Compound & Symmetry & Theory & Calculated energy band gap [eV] & expt. \\
\hline
Ta3AlC & Cmcm & r2SCAN meta-GGA & 0.00 & - \\
monoclinic ordered CuInTe$_{0.5}$S$_{1.5}$ & C2, No. 5 & HSE06 hybrid DFT & 1.04 & - \\
zinc-blende Ge$_{0.5}$Si$_{0.5}$ & - & TASK & 1.11 & Ge0.5Si0.5 (alloy, amorphous): optical gap = 1.45 eV (film, hydrogenated a-Si,Ge:H, about 50 at.% Ge, glow discharge, Tauc plot) \\
monoclinic ordered Ga$_{0.25}$Al$_{0.75}$N & Pm, No. 6 & r2SCAN meta-GGA & 4.15 & Ga0.25Al0.75N (alloy, wurtzite, P63mc): band gap = 5.25 eV (film, 300 K, deep-UV photoluminescence) \\